Calculated properties

Within r2SCAN+rVV10, K2MgCl4 (I4/mmm) is found to have a calculated band gap of 5.69 eV.
LiNiZn2 (Fm-3m) was studied in r²SCAN, where its electrical resistivity of a square nanowire 8 nm wide at 300 K (r2SCAN) equals 15.2 uOhm cm.
Cs2NiCl6 (Fm-3m) was studied in r²SCAN, where its optical dielectric constant calculated with r2SCAN equals 3.65.
Within HSE, Si2O3F2 (Fdd2) is found to have a calculated minimum direct energy gap of 7.96 eV.
Bi2Po (P-3m1) was studied in r²SCAN, where its hyperbolic bandwidth equals 0.00 eV, its chroma C* equals 3, its CIE L* equals 90, its colour coordinate a* equals -1, its b* color value (+ yellow, − blue) equals -2 and its solar absorptivity of a planar surface equals 30 %.
Within r²SCAN, Li2(BF4)F (P-1) is found to have a calculated density of 2.39 g cm⁻³, an energy above the lowest-energy combination of other phases of 47 meV/atom and an E_coh per atom of 4.84 eV atom⁻¹.
Within r2SCAN+rVV10, Mg4As2Se (R-3m) is found to have a frequency of the lowest-lying optic mode at the zone centre of 68 cm⁻¹, a highest Γ-point phonon frequency including LO–TO splitting of 342 cm⁻¹ and an average frequency ω_avg of the polar lattice vibrations of 129 cm⁻¹.
Within HSE, thallium lead iodide (Cmcm) is found to have a calculated band gap of 2.76 eV. As measured, it has a band gap of 2.3 eV.
aluminium iodide (P2_1/c) was studied in HSE, where its calculated minimum direct energy gap equals 4.07 eV.
BaAl3Ge (I4mm) (wavelength: 200, thickness: 10) was studied in r²SCAN, where its chroma C* equals 1, its solar absorptivity of a planar surface equals 42 %, its visible light transmittance of a film 10 nm thick equals 17 %, its hyperbolic bandwidth equals 0.00 eV and its difference in %R between polarizations (λ = 200 nm) equals 1 points.
Within HSE, aluminum tetraoxycarbide (Cm) is found to have a calculated minimum direct energy gap of 4.97 eV.
Cs2KLuF6 (Fm-3m) was studied in r²SCAN, where its magnetic moment equals 0.00 Bohr magnetons per atom.
Within r²SCAN, LiSrH2F (P4mm) is found to have a volume per atom of 11.0 Å^3/atom.
Within r²SCAN, ilmenite lithium niobate is found to have an ε∞ of 4.15, a frequency of the lowest-lying optic mode at the zone centre of 174 cm⁻¹ and a highest Γ-point phonon frequency including LO–TO splitting of 825 cm⁻¹. Measurements on LiNbO3 (R3c) find an electronic permittivity of 4.5 (single crystal, at 1060 nm, square of refractive index at 1.06 um).
Within r²SCAN, IrSn (P-62m) is found to have a volume per atom of 19.9 Å^3/atom. In the lab, IrSn (P63/mmc) shows a volume of 19.05 Å³/atom (diffraction).
alpha-cristobalite gallium phosphate was studied in r2SCAN+D4, where its magnetic moment equals 0.00 Bohr magnetons per atom.